Crystal	Symmetry	Functional	Result	observed
perovskite YTiO3	-	RPBE	G_iso 72.4 GPa; orientation-averaged Young's modulus 190 GPa; isotropic Poisson ratio ν 0.312; c11 286 GPa; c12 129 GPa; c13 136 GPa	-
scheelite lithium gadolinium fluoride	-	revPBE	mean atomic volume 13.3 A^3/atom	-
rock salt lithium hydride	-	r2SCAN+D3	c33 94.1 GPa; c44 54.3 GPa; c66 54.3 GPa	C44 = 42.4 GPa (single crystal, ultrasonic sound velocity)
α-germanium selenide	Pnma	revTPSS	E_f -0.26 eV per atom	formation enthalpy = -50.3 kJ/mol (298.15 K)
Cs2AgF4	Cmce	DFT-PBE	theoretical band-gap energy 0.37 eV	Cs2AgF4 (phase not stated): optical gap = 2.2 eV (optical absorption)
V2GeC MAX phase	-	r2SCAN+rVV10	atomization energy per atom 5.97 eV per atom	-
Ag5IO6	R-3c	DFT-r2SCAN	E_f -0.27 eV per atom	-
ThOSe (thorium oxyselenide)	P4/nmm	revTPSS	lattice parameter a 4.028 angstrom; c-axis lattice parameter 7.036 angstrom	a = 4.038, c = 7.019 Å (PbFCl type, X-ray diffraction)